compound; space group; system; measured; theory; remark; result
cubic W7Mo; Pm-3; -; -; DFT (PBEsol); -; volume per atom 15.9 Å³/atom
perovskite barium stannate; -; at 10 GPa; "BaSnO3 (Pm-3m) at ambient pressure: Poisson's ratio = 0.221 (polycrystal, 95% dense, ultrasonic pulse-echo), transverse speed of sound = 3.814 km/s (polycrystal, 95% dense, ultrasonic pulse-echo), Debye temperature = 522 K (ceramic, from elastic constants, 95% dense, ultrasonic pulse-echo); BaSnO3 (cubic, Pm-3m) at ambient pressure: longitudinal speed of sound = 6.15 km/s (single crystal, 298 K)"; DFT (PBE); -; "ν_H 0.259; longitudinal wave velocity of the polycrystalline aggregate 6.664 km/s; v_t (polycrystal) 3.800 km/s; Debye characteristic temperature from elastic data 525.5 K"
tetragonal NbZr2TiN4; P4/mmm; -; -; PET-OMat-S (machine-learned potential); without LO-TO splitting; maximum zone-center phonon frequency (no LO-TO splitting) 508 cm^-1
cubic NbV3; Fm-3m; -; -; DFT (PBEsol); -; compression modulus 189 GPa
beta-PdCu; -; -; -; MACE-MPA-0 (machine-learned potential); without LO-TO splitting; maximum zone-center phonon frequency (no LO-TO splitting) 197 cm^-1
InGaN2; R3m; -; -; PBEsol on HSE06 bands + SOC; -; "electron mobility averaged over all directions at room temperature 2605 cm²/Vs; electron mobility perpendicular to the c axis at room temperature 2502 cm²/Vs; c-axis component of the electron mobility tensor at room temperature 2810 cm²/Vs; directionally averaged hole mobility at room temperature 84.33 cm²/Vs; basal-plane hole mobility at room temperature 109.5 cm²/Vs; hole drift mobility μ_p (∥ c, T = 300 K) 34.02 cm²/Vs"
gallium arsenide; -; -; band gap = 1.43 eV (bulk); HSE06@PBE; -; computed bandgap 1.25 eV
trigonal ditantalum silicide; P-3m1; -; -; DFT (PBE); -; volume per atom 17.7 Å³/atom
trigonal ScAlAs2; P3m1; -; -; PET-MAD-S 1.6 (machine-learned potential); -; E_f -0.79 eV/atom
tetragonal HfZrCAs; P4/mmm; -; -; DFT (PBEsol); -; Debye characteristic temperature from elastic data 446.4 K
hcp silver; -; -; Ag (Fm-3m): plasma energy = 9.1 eV (Drude, interband term separate), plasma energy = 9.12 eV (Drude model), plasma energy = 9.2 eV (optical constants); DFT (PBE); -; "DOS near E_F (about ±0.2 eV) 0.294 states/eV per atom; mean carrier speed at the Fermi energy 13.08 10⁵ m/s; direction-averaged ω_p 8.872 eV; ω_p (basal plane) 8.866 eV; c-axis unscreened plasma energy 8.885 eV; ρ × λ (directional average) 8.651 10⁻¹⁶ Ω m²"
MgPb3Se4; Pm-3m; -; -; DFT (PBEsol); -; "DOS near E_F (about ±0.4 eV) 0.041 states/eV per atom; G_H 31.18 GPa; Young's modulus E in the Hill approximation 78.79 GPa; ν_H 0.264; longitudinal wave velocity of the polycrystalline aggregate 3.608 km/s; v_t (polycrystal) 2.045 km/s"
hexagonal rhodium aluminide; P63/mmc; -; -; r2SCAN meta-GGA; -; "DOS near E_F (about ±0.2 eV) 0.646 states/eV per atom; mean carrier speed at the Fermi energy 5.257 10⁵ m/s"
ε-dititanium nitride; P42/mnm; +0.8% uniaxial strain along [110]; unstrained Ti2N (P42/mnm): volume = 12.37 Å³/atom (diffraction); r2SCAN meta-GGA; -; volume per atom 12.3 Å³/atom
rhombohedral germanium telluride; -; at 4.5 GPa; -; DFT (PBE); doubtful: the gap is so narrow that the bands may be crossed or inverted; computed min. direct gap 0.175 eV
tetragonal TiMo2; I4/mmm; -; -; r2SCAN meta-GGA; -; "elastic stiffness constant C13 120.6 GPa; elastic stiffness constant C33 333.9 GPa; elastic stiffness constant C44 68.19 GPa; direction-averaged ω_p 6.146 eV; ω_p (basal plane) 6.853 eV; c-axis unscreened plasma energy 4.405 eV"